orthorhombic BaPbTi2O6 (barium lead titanium oxide) (space group Amm2, orthorhombic), constrained to the BaPbZr2O6 lattice by SCAN -> theoretical VBM–CBM gap 2.95 eV
monoclinic ordered CsGeBr1.5I1.5 (space group Cm, monoclinic) by GW (G₀W₀@PBE) -> theoretical VBM–CBM gap 0.96 eV
cubic Rb2TlBiCl6 (rubidium thallium bismuth chloride) (space group Fm-3m, cubic), constrained to the Cs2TlBiCl6 lattice by HSE06@PBE -> theoretical VBM–CBM gap 2.43 eV
orthorhombic CdSnO3 (cadmium tin oxide) (space group Pnma, orthorhombic) by HSE06@PBE -> theoretical VBM–CBM gap 2.46 eV; vs measured: band gap = 3.0 eV (powder)
monoclinic ordered ZnIn0.5Ga0.5AlO4 (space group Pm, monoclinic), constrained to the Cd2InGaAl2O8 lattice by PBE0@PBE (remark: doubtful: the step to a band edge, which was taken from another method's bands, may not hold here) -> theoretical VBM–CBM gap 3.85 eV
B1 CaTe, +2% axial strain in the [001] direction by DFT (r2SCAN) -> theoretical VBM–CBM gap 2.00 eV; vs measured: unstrained CaTe (Fm-3m): optical gap = 4.1 eV
SnSiO4 (space group I41md) by DFT (r2SCAN) -> theoretical VBM–CBM gap 3.26 eV
cubic Ba2MgIrO6 (barium magnesium iridium oxide) (space group Fm-3m, cubic), pressure: 10 GPa by DFT (PBE) (remark: not the ground state) -> theoretical VBM–CBM gap 0.00 eV
Mg2SnS3 (space group P-3m1) by DFT (PBEsol) -> theoretical VBM–CBM gap 0.95 eV
monoclinic InN2OTa (space group C2/m, monoclinic), pressure: 12 GPa by DFT (PBEsol) -> theoretical VBM–CBM gap 0.59 eV
delta3-MoN, ε_biax = +2% in the (0001) plane by DFT (PBEsol) -> theoretical VBM–CBM gap 0.00 eV; vs measured: unstrained MoN (P63mc): band gap = 0 eV (a metal, no gap)
AsClTa, freestanding sheet, uniaxial Δa/a0 = +3.2%, with a the shortest lattice vector by DFT (r2SCAN) -> theoretical VBM–CBM gap 0.00 eV
tetragonal Na3V6N11 (sodium vanadium nitride) (space group P4bm, tetragonal), -1% axial strain in the [100] direction by DFT (PBEsol) -> theoretical VBM–CBM gap 0.82 eV
Fe3Co3Ni2 (space group Pmmm), at 4 GPa by DFT (PBEsol) -> theoretical VBM–CBM gap 0.00 eV
AgCuAs2S2 (space group Pmn21) by r2SCAN+D4 (remark: doubtful: so small a gap may close between the k-points) -> theoretical VBM–CBM gap 0.08 eV
YPtSb (space group F-43m), +2% biaxial strain in the (001) plane, other dimensions held by hybrid DFT (HSE06) -> theoretical VBM–CBM gap 0.62 eV; vs measured: unstrained YPtSb (F-43m): band gap = 0.16 eV (high-temperature resistivity)